GGA-PBE run on CsNbCl₆ (Fm3̄m) finished: mean atomic volume = 51.8 Å3/atom
r2SCAN+rVV10 run on SnCl2 (P21/c) finished: mean atomic volume = 29.9 Å3/atom; vs observed: SnCl2 (Pnma): volume 26.49 Å³/atom (diffraction)
r2SCAN+rVV10 run on Ba2HgAs2 (Cmc21) finished: mean atomic volume = 32.2 Å3/atom
r2SCAN meta-GGA run on LiCo3Rh4 (P4/mmm) finished: mean atomic volume = 12.8 Å3/atom
r2SCAN meta-GGA run on SrMn₂SiAs (P4/mmm) finished: mean atomic volume = 20.4 Å3/atom
GGA-PBE run on GdTiC2 (R-3m) finished: mean atomic volume = 13.2 Å3/atom
r2SCAN meta-GGA run on K₄RhO₄ (I4/m) finished: mean atomic volume = 18.2 Å3/atom
r2SCAN meta-GGA run on Na₂Be₂O₃ (I2₁3) finished: mean atomic volume = 12.1 Å3/atom